Computed values

Crystal	Symmetry	lab value	Method	Result
BaCO3	P-6c2	BaCO3 (Pnma): highest zone-centre phonon 1520 cm⁻¹ (unpolarised Raman)	r²SCAN, harmonic	lowest zone-centre optical mode frequency calculated with r2SCAN (negative if imaginary) -35 1/cm; highest Γ-point phonon frequency without LO-TO splitting (r2SCAN) 1403 1/cm; r2SCAN minimum phonon frequency ω$_{min}$ over cell-doubling modes (< 0 if imaginary) -41 1/cm; phonon ω$_{min}$ (r2SCAN, negative if imaginary, else 0) -41 1/cm; maximum phonon wavenumber at the r2SCAN level 1525 1/cm
MoTcP2	P-6m2	-	r²SCAN, harmonic	lowest zone-centre optical mode frequency calculated with r2SCAN (negative if imaginary) 187 1/cm; highest Γ-point phonon frequency without LO-TO splitting (r2SCAN) 421 1/cm; r2SCAN minimum phonon frequency ω$_{min}$ over cell-doubling modes (< 0 if imaginary) 116 1/cm; phonon ω$_{min}$ (r2SCAN, negative if imaginary, else 0) 0 1/cm; maximum phonon wavenumber at the r2SCAN level 461 1/cm; phonon DOS centroid (r2SCAN) 283 1/cm
Ni2VAl	Fm-3m	-	r²SCAN, harmonic	lowest zone-centre optical mode frequency calculated with r2SCAN (negative if imaginary) 124 1/cm; highest Γ-point phonon frequency without LO-TO splitting (r2SCAN) 340 1/cm; r2SCAN minimum phonon frequency ω$_{min}$ over cell-doubling modes (< 0 if imaginary) 58 1/cm; phonon ω$_{min}$ (r2SCAN, negative if imaginary, else 0) 0 1/cm; maximum phonon wavenumber at the r2SCAN level 358 1/cm; phonon DOS centroid (r2SCAN) 197 1/cm
Ga$_{2}$O$_{3}$ (gallium oxide)	Immm	Ga2O3 (monoclinic beta, C2/m): highest zone-centre phonon 766.9 cm⁻¹ (single crystal, 293 K, polarized micro-Raman)	r²SCAN, harmonic	lowest zone-centre optical mode frequency calculated with r2SCAN (negative if imaginary) 173 1/cm; highest Γ-point phonon frequency without LO-TO splitting (r2SCAN) 729 1/cm; r2SCAN minimum phonon frequency ω$_{min}$ over cell-doubling modes (< 0 if imaginary) 82 1/cm; phonon ω$_{min}$ (r2SCAN, negative if imaginary, else 0) 0 1/cm; maximum phonon wavenumber at the r2SCAN level 730 1/cm; phonon DOS centroid (r2SCAN) 376 1/cm